Al2As6Ga5Sb (R3m), +3% uniaxial strain along [11-20] by HSE -> computed E_gap 0.38 eV
BrCsF (I4/mmm) by HSE -> computed E_gap 4.03 eV
Hg4S3Se3Zn2 (P3m1) by HISS -> computed E_gap 0.82 eV
Rb2AlH5 (P4/mmm) by SCAN -> computed E_gap 2.64 eV
O2Sr (Immm) by r²SCAN -> computed E_gap 2.70 eV
MgZnAl4O8 (R3m) by DD-r²SCANH -> computed E_gap 7.73 eV
Rb2HgSe (Fm-3m), on the lattice of Cs2HgSe by evGW0@r²SCAN -> computed E_gap 2.96 eV
AgCuSb (F-43m), -3% biaxial strain in the (001) plane by GGA-PBEsol -> computed E_gap 0.00 eV
Al2CdSe4 (P-42m) by HSE -> computed E_gap 2.65 eV [measured: Al2CdSe4 (I-4): optical gap 2.95 eV (assuming a direct transition, at room temperature, by optical transmittance and reflectance, on a single crystal)]
Ge2HfNb2Zr (I4mm) by HISS -> computed E_gap 0.00 eV
CaTlSeCl (R3m), on the lattice of CaTlSeBr by HSE -> computed E_gap 3.18 eV
Au2NiPdSn8 (I4/mmm) by BEEF-vdW -> computed E_gap 0.00 eV
BeCaF4 (I4_1/a) by DFT-LDA -> computed E_gap 7.78 eV
PS3Sn (R-3), -1% uniaxial strain along [11-20] by GW (G0W0@PBE) -> computed E_gap 2.18 eV
MgYPd2 (Fm-3m), on the lattice of MgYAu2 by HSE -> computed E_gap 0.00 eV
Se2Te2VW (P-6m2) by TASK -> computed E_gap 0.23 eV
Ba2O6SnZr (Fm-3m) by HSE -> computed E_gap 5.94 eV [measured: BaZr0.5Sn0.5O3 (alloy, Pm-3m): band gap 4.2 eV (UV-vis diffuse reflectance at room temperature)]
BaBi2O4 (C2/m), at 3 GPa by HSE06+D3(BJ) -> computed E_gap 3.49 eV
AgCl4Cu3 (I-42m), +1.6% biaxial strain in the (001) plane, other dimensions held by evGW@r²SCAN -> computed E_gap 2.24 eV
Al2LaRu2 (I4/mmm) by HSE -> computed E_gap 0.00 eV
zinc-blende GaN (F-43m), +1.5% uniaxial strain along [111] by r²SCAN -> computed E_gap 2.01 eV [measured: unstrained GaN (zincblende, F-43m): band gap 3.3 eV (direct)]
Ba2O6SbSc (Fm-3m), +1.5% biaxial strain in the (001) plane by AM05 -> computed E_gap 3.30 eV [measured: unstrained Ba2O6SbSc (Fm-3m): band gap 4.2 eV (powder, diffuse reflectance)]
Co2MnY2 (Immm) by PBEsol+SOC -> computed E_gap 0.00 eV
CsKS (F-43m) by MS2 -> computed E_gap 2.43 eV
HgMgO3Zn (P2/m), +1% uniaxial strain along [001] by HSE -> computed E_gap 2.13 eV
SiO2 (Cc), +0.8% biaxial strain in the (010) plane by HSE -> computed E_gap 7.48 eV [measured: unstrained SiO2 (hexagonal, P3121): band gap 8.9 eV (direct)]
MgO6Zn5 (P31m) by r²SCAN -> computed E_gap 1.67 eV
CdHg2Mn2O5 (R3m) by r²SCAN+rVV10 -> computed E_gap 0.00 eV
AuPdSn (F-43m) by GGA-PBEsol -> computed E_gap 0.00 eV
Y3Cu (P4/mmm) by HSE -> computed E_gap 0.00 eV
rock-salt HfN (Fm-3m), +2.4% uniaxial strain along [111] by HISS+SOC -> computed E_gap 0.00 eV [measured: unstrained HfN (Fm-3m): band gap 0 eV (a metal, no gap)]
AlBGa2N4 (P3m1) by GGA-PBEsol -> computed E_gap 2.86 eV